DFT results

WReO6 (P4/mmm, no. 123), +3% biaxial strain in the (110) plane, other dimensions held
functional: PBE
remark: doubtful
E_strained − E_unstrained: 38.36 meV per atom

WMo2CrN4 (P-3m1, no. 164)
functional: SevenNet-0 (machine-learned potential)
mean atomic volume: 10 Å^3/atom

ordered PbS0.5Se0.5 (Imma, no. 74)
functional: PBE
hole effective mass mh* harmonically averaged over directions: 0.128 m₀
ΔE vs. Pmm2 order: -3.073 meV per atom

Na6VWO8 (P2, no. 3)
functional: PET-OMat-S (machine-learned potential)
min. optical phonon freq. at Γ (imag. as negative): -270.0 1/cm

Sn2Ge5Si5 (Pm)
functional: MACE-MPA-0 (machine-learned potential)
mean atomic volume: 24 Å^3/atom

ZrSiO4 (Pmc21, no. 26)
functional: MACE-MPA-0+D3(BJ) (machine-learned potential)
mean atomic volume: 18 Å^3/atom
experiment: ZrSiO4 (I41/amd): volume = 10.90 Å³/atom (diffraction)

NiCoO2 (R-3m, no. 166), on the lattice of PdCoO2
functional: PBEsol
average distance from each atom to its closest neighbor: 1.909 angstrom
avg. NN distance at the Ni site (2 neighbors): 1.903 angstrom

ZrTi2N3 (C2/c, no. 15)
functional: LDA
mean atomic volume: 10 Å^3/atom